Calculated properties

| crystal | symmetry | system | theory | result | measured |
|---|---|---|---|---|---|
| zinc-blende GaN | F-43m | - | vdW-DF3-opt2 | shear modulus (Hill average) 103.2 GPa; Young's modulus (Hill average) 259.8 GPa; elastic constant C11 260.3 GPa; elastic constant C12 139.2 GPa; elastic constant C44 147.4 GPa | C11 = 285 GPa (4.7 K, picosecond acoustics); GaN (F-43m): Young's modulus = 293 GPa (film, Berkovich nanoindentation), C12 = 149 GPa (film, 515 nm, 295 K, surface Brillouin scattering), C44 = 157.7 GPa (film, 515 nm, 295 K, surface Brillouin scattering); GaN (P63mc): shear modulus = 123 GPa (isotropic average of measured elastic constants) |
| B1 Fe1 | No. 187 | uniaxial strain ∥ [1-100]: -0.75% | mBEEF | density of states within about 0.2 eV of the Fermi level 0.393 states/eV per atom; mean Fermi velocity 3.983 10⁵ m/s; energy relative to the unstrained cell 0.588 meV/atom; uniaxial stress, positive in tension -3.071 GPa | - |